Simulation summary

According to HSE03, barium diselenide (I4/mmm, No. 139) has a calculated minimum direct energy gap of 1.937 eV.
At the LDA (VWN) level, TlI-type stannous sulfide (remark: doubtful: it includes the strain energy of another functional's geometry) shows a total-energy difference E − E_Pnma of 0.98 meV/atom.
According to GGA-PBE, C4NdNi4 (P42/n, No. 86) has an enthalpy of formation of 0.13 eV/atom.
According to r²SCAN+D3(BJ), GeHfO4 (P63mc, No. 186) has a minimum optical phonon frequency ω_min at the Γ point (imaginary modes negative) of -33.11 cm⁻¹, an orientationally averaged electronic relative permittivity εr,∞ of 2.212, a static refractive index n(0) averaged over directions of 1.487 and an optical birefringence (extraordinary minus ordinary) of 0.002.
At the PBE+U level, LiAlMnO4 (Pnma) shows a volume per atom of 9.6 Å3/atom.
According to PET-MAD-S 1.6+D3(BJ) (machine-learned potential), LuYAl2O6 (R32) (+2% biaxial strain in the (0001) plane) has a volume per atom of 10.2 Å3/atom.
According to GGA-PBE, bracewellite (CrHO2) has a bulk elastic modulus of 137 GPa. As measured, CrHO2 (Pmn21) has a bulk modulus of 191 GPa (300 K, synchrotron X-ray diffraction to 6.2 GPa).
At the PET-OMat-S (machine-learned potential) level, Ga2NP (P3m1, No. 156) (ε_biax = -4.5% in the (0001) plane) shows a volume per atom of 15.1 Å3/atom.
According to GGA-PBE, MoReS4 (P-6m2, No. 187) (lattice fixed to that of MoReSe4) has an average DOS within approximately ±0.2 eV of the Fermi level of 0.482 states/eV per atom.
According to GGA-PBEsol, a sheet of Bi3SbSe6 has a calculated band-gap energy of 0.67 eV.
At the GGA-PBEsol level, CIn2Te (R3m, No. 160) shows an average DOS within approximately ±0.2 eV of the Fermi level of 0.017 states/eV per atom.
At the r2SCAN meta-GGA level, CGe3Pb2Si2 (Pm, No. 6) shows a calculated band-gap energy of 0.00 eV.